First-principles data

formula  symmetry  case  theory  remark  result  experimental value
4H-Ge  -  uniaxial strain ε = -1.6% along [11-20]  r2SCAN+D3(BJ)  -  volume 22 Å³/atom  unstrained Ge (Fd-3m): volume 22.64 Å³/atom (298 K, diffraction)
YNiIn  P-62m  -  PET-MAD-S 1.6 (machine-learned potential)  without LO-TO splitting  highest optical phonon frequency at Γ 202 1/cm  -
D022 MoNi₃  -  -  SevenNet-0 (machine-learned potential)  -  bulk modulus K 224 GPa  -
scheelite ZrGeO₄  -  -  r2SCAN+D3(BJ)-ATM  -  average high-frequency dielectric constant 4.530; directionally averaged long-wavelength refractive index 2.128; birefringence n_∥ − n_⊥ relative to the optic axis -0.058  -